Sm3Sb5O12 (I-43m): calculated and measured properties

### Volume
| source | value | notes |
|---|---|---|
| r²SCAN | 16.37 Å³/atom | calculated |
| measured | 16.80 Å³/atom | diffraction |